DFT results

compound  symmetry  case  functional  remark  result  experimental value
orthorhombic ordered Zn0.125Cd0.875S0.25Se0.5Te0.25  Imm2  -  DFT (r2SCAN)  -  volume 29 Å³/atom  -
rhombohedral Al3B2P5  R3m  lead substituting for aluminum (site 2 of 3), 1/9 substitution  DFT (r2SCAN)  -  computed widest gap near the Fermi level 0.855 eV; computed gap between filled and empty levels 0.000 eV  -
tetragonal Ca8As5S  I-4  neutral calcium monovacancy (site 1 of 2), supercell size: 28 atoms  SOGGA  -  density of states within about 0.4 eV of the Fermi level 0.037 states/eV per atom  -
orthorhombic Ru3CuAl6  Amm2  neutral aluminum-on-ruthenium antisite (next to 9 Al, 4 Cu and 1 Ru), supercell size: 30 atoms  DFT (r2SCAN)  -  mean outward shift of the defect site's first shell of neighbours 0.045 Å; largest shift of a host atom 0.253 Å  -
tetragonal Pt9CuSn2  P4/mmm  -  hybrid DFT (HSE06)  -  density of states within about 0.4 eV of the Fermi level 0.549 states/eV per atom  -
In2Te3  -  aluminum substituting for indium (site 1 of 2) in a sheet, 1/14 substitution  DFT (r2SCAN)  -  electron affinity 3.8 eV  -
bixbyite Gd2O3  -  -  HISS  -  computed widest gap near the Fermi level 5.737 eV; computed gap between filled and empty levels 5.737 eV; largest spin moment on one atom 6.934 μB  band gap 5.4 eV (at an unstated temperature)
tetragonal YSi2  -  rhodium substituting for silicon, 1/20 substitution  DFT (r2SCAN)  -  density of states within about 0.4 eV of the Fermi level 0.391 states/eV per atom  -
Sc4AsSbBi2  P2/m  -  DFT-PBEsol  -  density of states within about 0.4 eV of the Fermi level 0.264 states/eV per atom  -
tetragonal Ti8Ta(100)  I4/mmm  8.7 Å thin film  DFT-PBEsol  -  work function 3.4 eV  -
triclinic In7P2As2Sb3  P1  neutral arsenic monovacancy (site 1 of 2), 28-atom supercell, referenced to the pure elements  hybrid DFT (HSE06)  doubtful: it includes the strain energy of another functional's geometry  defect formation energy 3.0 eV  -
triclinic BaPtBi3  P1  -  vdW-DF3-opt1  -  density of states within about 0.4 eV of the Fermi level 0.502 states/eV per atom  -
GeS  P63mc  -  hybrid DFT (HSE06)  -  computed band gap 0.4 eV  GeS (Pnma): band gap 1.59 eV (single crystal, room-temperature absorption)
delta′-NbN  P63/mmc  fluorine substituting for nitrogen, 25% F doping  WC  -  density of states within about 0.4 eV of the Fermi level 0.542 states/eV per atom  -
monoclinic ordered W0.5Mo0.5SSe  P2/m  -  HISS+SOC  doubtful  mean electron mass 0.68 m_e  -
tetragonal Y2MnPt3Al4  P-4m2  -  DFT (r2SCAN)  -  density of states within about 0.4 eV of the Fermi level 0.582 states/eV per atom; spin polarisation near the Fermi level -2.58 %; largest spin moment on one atom 3.755 μB  -